compound; symmetry; case; functional; volume [Å3/atom]; experimental value
Mg4ZnS2Te3; R3m; -; r2SCAN+rVV10; 27.7; -
rock-salt TiN; Fm-3m; -1% biaxial strain in the (111) plane; DFT (PBEsol); 9.2; unstrained TiN (Fm-3m): volume 9.51 Å³/atom (diffraction)
Hf3Si2; P4/mbm; -0.5% biaxial strain in the (001) plane; HSE06 hybrid DFT; 17.9; -
Li2SiTe3; Cc; -; SevenNet-l3i5 (machine-learned potential); 29.6; -
GeS2; Fdd2; -; r2SCAN meta-GGA; 27.8; volume 24.82 Å³/atom (diffraction)
cubic K2ZrWO6; #225; -; PET-MAD-S 1.6 (machine-learned potential); 13.1; -
orthorhombic NbB4; #71; -; DFT (PBEsol); 9.0; -
orthorhombic Ca2MgAsSb; #36; at 4 GPa; PET-OMAD-S (machine-learned potential); 24.8; -